With DFT-PBEsol, we obtain for Al5P4As in I-4 an elastic constant C13 of 63.93 GPa, an elastic constant C33 of 123.8 GPa, an elastic constant C44 of 57.93 GPa, a Poisson's ratio (Hill) of 0.275, a Vickers hardness (empirical model) of 6.710 GPa and a polycrystalline longitudinal sound velocity of 7.352 km/s.
Calculations on rutile VO2 with DFT-PBE yield an elastic constant C13 of 146.0 GPa, an elastic constant C33 of 441.0 GPa, an elastic constant C44 of 125.9 GPa and a Poisson's ratio (Hill) of 0.280.
Calculations on SnGe3Te4 in R-3m with DFT-PBE yield an elastic constant C13 of 29.91 GPa, an elastic constant C33 of 78.56 GPa, an elastic constant C44 of 52.80 GPa, a Poisson's ratio (Hill) of 0.182, a polycrystalline longitudinal sound velocity of 3.966 km/s and a polycrystalline shear wave velocity of 2.471 km/s. Experimentally, Ge0.75Sn0.25Te (alloy, R3m) has a longitudinal speed of sound of 3 km/s (resonant ultrasound spectroscopy) and a transverse speed of sound of 1.6 km/s (resonant ultrasound spectroscopy). Experimentally, SnGe3Te4 (alloy, R3m) has a Poisson's ratio of 0.29 (resonant ultrasound spectroscopy at room temperature).
With DFT-PBEsol, we obtain for Mg4SnSiO8 in P3m1 an elastic constant C13 of 62.49 GPa, an elastic constant C33 of 304.3 GPa, an elastic constant C44 of 38.92 GPa, a Poisson's ratio (Hill) of 0.335, a polycrystalline longitudinal sound velocity of 6.445 km/s and a polycrystalline shear wave velocity of 3.208 km/s.
With DFT-PBE, we obtain for Ga2AlPAs2 in I-4m2 an elastic constant C13 of 47.36 GPa, an elastic constant C33 of 109.0 GPa, an elastic constant C44 of 54.48 GPa, a Poisson's ratio (Hill) of 0.236, a Vickers hardness (empirical model) of 6.558 GPa and a polycrystalline longitudinal sound velocity of 5.447 km/s.
With DFT-PBE, we obtain for BeZnS2 in I-42d an elastic constant C13 of 59.08 GPa, an elastic constant C33 of 117.7 GPa, an elastic constant C44 of 60.54 GPa, a Poisson's ratio (Hill) of 0.256, a polycrystalline longitudinal sound velocity of 6.515 km/s and a polycrystalline shear wave velocity of 3.730 km/s.
Calculations on Al4Se3S in P3m1 with PBE+D3(BJ) yield an elastic constant C13 of 9.64 GPa, an elastic constant C33 of 35.66 GPa and an elastic constant C44 of 8.93 GPa.
Calculations on PdRu in P4/mmm (lattice fixed to that of NiRu) with DFT-PBE yield an elastic constant C13 of 415.2 GPa, an elastic constant C33 of 653.0 GPa, an elastic constant C44 of 288.7 GPa, a Poisson's ratio (Hill) of 0.321, a polycrystalline longitudinal sound velocity of 7.410 km/s and a polycrystalline shear wave velocity of 3.807 km/s.
With PBE+D3(BJ), we obtain for TiSSe in P3m1 an elastic constant C13 of 15.06 GPa, an elastic constant C33 of 52.67 GPa and an elastic constant C44 of 20.31 GPa.
With PBE+D3(BJ), we obtain for ReSTe in R3m an elastic constant C13 of 34.06 GPa, an elastic constant C33 of 65.39 GPa, an elastic constant C44 of 8.15 GPa and a Poisson's ratio (Hill) of 0.311.
With DFT (LDA), we obtain for Pb2ZnF6 in I4/mmm an elastic constant C13 of 73.14 GPa, an elastic constant C33 of 97.02 GPa and an elastic constant C44 of 21.65 GPa.
Calculations on TaNbCN in P4/mmm with DFT-PBE yield an elastic constant C13 of 137.3 GPa, an elastic constant C33 of 681.8 GPa, an elastic constant C44 of 139.3 GPa, a Poisson's ratio (Hill) of 0.259, a polycrystalline longitudinal sound velocity of 7.032 km/s and a polycrystalline shear wave velocity of 4.011 km/s.
Calculations on MoP in P-6m2 with DFT-PBE yield an elastic constant C13 of 148.9 GPa, an elastic constant C33 of 473.2 GPa, an elastic constant C44 of 166.7 GPa, a Poisson's ratio (Hill) of 0.243, a polycrystalline longitudinal sound velocity of 7.388 km/s and a polycrystalline shear wave velocity of 4.302 km/s.
Calculations on NbP in P-6m2 (lattice fixed to that of WP) with DFT-PBEsol yield an elastic constant C13 of 246.0 GPa, an elastic constant C33 of 535.8 GPa, an elastic constant C44 of 260.3 GPa, a Poisson's ratio (Hill) of 0.296, a polycrystalline longitudinal sound velocity of 7.975 km/s and a polycrystalline shear wave velocity of 4.293 km/s.
Calculations on BaHfS3 in P3m1 with DFT-PBEsol yield an elastic constant C13 of 47.73 GPa, an elastic constant C33 of 79.09 GPa and an elastic constant C44 of 37.97 GPa.
Calculations on NiCuAl2 in P4/mmm with DFT-r2SCAN yield an elastic constant C13 of 133.8 GPa, an elastic constant C33 of 192.0 GPa, an elastic constant C44 of 125.7 GPa, a Poisson's ratio (Hill) of 0.291, a polycrystalline longitudinal sound velocity of 6.566 km/s and a polycrystalline shear wave velocity of 3.563 km/s.